First-principles data

Fe2Ni in Fm-3m | revPBE | average volume per atom: 14.4 Å3/atom
NbMoPt6 in P-6m2, +1% uniaxial deformation along [0001] | optB88-vdW | average volume per atom: 15.9 Å3/atom
CsRbMg2Cl6 in P-6m2, biaxially strained by -1% in the (0001) plane | PBE0@PBE | computed band gap: 7.13 eV
CaB6 in Pm-3m | AM05 | VRH shear modulus G: 84.16 GPa | isotropic Young's modulus in the Voigt–Reuss–Hill (VRH) scheme: 213.1 GPa | elastic stiffness constant C11: 438.6 GPa | elastic stiffness constant C12: 8.37 GPa | elastic stiffness constant C44: 39.45 GPa | VRH Poisson's ratio: 0.266 [observed: Young's modulus 451 GPa (298 K)]
WMoSe2Te2 in P21/m, +0.75% uniaxial deformation along [100] | PBE+D3(BJ) | electronic density of states near the Fermi level (within about 0.4 eV): 0.328 states/eV per atom | strain energy: 0.572 meV/atom | uniaxial stress (tension positive): 1.067 GPa
stranskiite (CuZn2As2O8) | PBE+U | net magnetization: 0.08 Bohr magnetons per atom
PtCoNi2Si4 in Pm, -0.8% uniaxial strain along [010] | PET-OMAD-S (machine-learned potential) | average volume per atom: 12.5 Å3/atom
Hf3ZrO8 in P-42m, -3.6% biaxial strain in the (001) plane | r2SCAN | strain energy: 59.44 meV/atom | mean in-plane stress (negative in compression): -24.70 GPa
Sn2PbSi5 in Pm | LDA | electronic density of states near the Fermi level (within about 0.2 eV): 0.040 states/eV per atom
Cu, biaxially strained by +1.6% in the (001) plane | LDA | average volume per atom: 11.2 Å3/atom [observed: unstrained Cu (Fm-3m): volume 11.81 Å³/atom (diffraction)]
hexagonal FeSe in P63/mmc, biaxially strained by +1.5% in the (0001) plane | PBEsol | net magnetization: 1.22 Bohr magnetons per atom
Al3NPSb in P3m1 | PBEsol | average volume per atom: 18.9 Å3/atom
Nb2CSn MAX phase | PBE | electronic density of states near the Fermi level (within about 0.2 eV): 0.437 states/eV per atom
Os2Al3C in Pmn21, external pressure of 8 GPa | PBEsol | electronic density of states near the Fermi level (within about 0.4 eV): 0.534 states/eV per atom
AlBNP in P3m1 | GW (G0W0@PBE) | computed band gap: 2.20 eV
MgZnSe2 in Cm, -2.4% uniaxial deformation along [001] | PBE | hole eff. mass (directional harmonic avg.): 0.411 mₑ | strain energy: 2.538 meV/atom | uniaxial stress (tension positive): -1.229 GPa
Rb4ZrSe4 in P-43m | PBE (remark: doubtful) | average electron effective mass: 0.46 mₑ
Heusler TiCo2Sn in Fm-3m | r2SCAN (remark: doubtful) | electronic density of states near the Fermi level (within about 0.2 eV): 0.208 states/eV per atom | DOS spin polarization near E_F: 99.16 %
Fe2CoMn in R3m | PBE (remark: doubtful) | average volume per atom: 10.9 Å3/atom
BaHgGeSe4 in Ama2, +1.8% shear strain between [001] and [010] | r2SCAN | average nearest-neighbor distance ⟨d_NN⟩: 2.531 Å | minimum first-shell coordination distance d_min of Se: 2.326 Å | maximum distance from Se to its first-shell neighbors: 2.573 Å
Na2HgO2 in I4/mmm, biaxially strained by +2.4% in the (001) plane | PET-OMat-S (machine-learned potential) | strain energy: 4.267 meV/atom | mean in-plane stress (negative in compression): 1.657 GPa
Ga2S2Se in P-3m1, external pressure of 1 GPa | PBE | electronic density of states near the Fermi level (within about 0.2 eV): 0.444 states/eV per atom
CaBrCl in P2/m | rSCAN | average electron effective mass: 0.65 mₑ
VNbO4 in Cmmm, -0.5% biaxial strain in the (001) plane | PBE | electronic density of states near the Fermi level (within about 0.2 eV): 0.612 states/eV per atom | DOS spin polarization near E_F: 86.32 % | max. atomic spin moment m_s: 1.589 Bohr magnetons | strain energy: 0.736 meV/atom | mean in-plane stress (negative in compression): -1.682 GPa
InGaAlP3 in P3m1, +2% biaxial strain in (10-10), no Poisson relaxation | PET-OMat-S (machine-learned potential) | strain energy: 9.338 meV/atom | mean in-plane stress (negative in compression): 3.166 GPa
Pb2HfTiO6 in P4mm, +2% biaxial strain in the (001) plane | SCAN (remark: doubtful) | average electron effective mass: 1.11 mₑ
AgGaS2 in R3m | PBE+D3(BJ) | average volume per atom: 19.1 Å3/atom [observed: AgGaS2 (I-42d): volume 21.30 Å³/atom (diffraction)]
InGaAl2O6 in Cm, -0.5% uniaxial deformation along [100] | PBE | lattice constant a: 11.40 Å | length of lattice vector b: 3.165 Å | c lattice constant: 6.807 Å | crystallographic density D_x: 4.803 g/cc | average nearest-neighbor distance ⟨d_NN⟩: 1.850 Å | minimum first-shell coordination distance d_min of O: 1.747 Å
Ag2TaSbO6 in R-3, +5.4% [1-100]/[0001] shear strain | PET-OMat-S (machine-learned potential) | strain energy: 8.651 meV/atom | shear stress τ: 4.315 GPa
Hf4WC5 in R-3m, +1.6% uniaxial deformation along [0001] | PBE | electronic density of states near the Fermi level (within about 0.2 eV): 0.189 states/eV per atom | strain energy: 4.339 meV/atom | uniaxial stress (tension positive): 7.458 GPa
Zr3Ge3N8 in C2, +1% biaxial strain in (100), no Poisson relaxation | SevenNet-l3i5 (machine-learned potential) | strain energy: 2.526 meV/atom | mean in-plane stress (negative in compression): 3.030 GPa
Fe2Co6NiSi3 in I4/mmm, +2% uniaxial strain along [100], other dimensions held | PBEsol (remark: doubtful) | strain energy: 4.786 meV/atom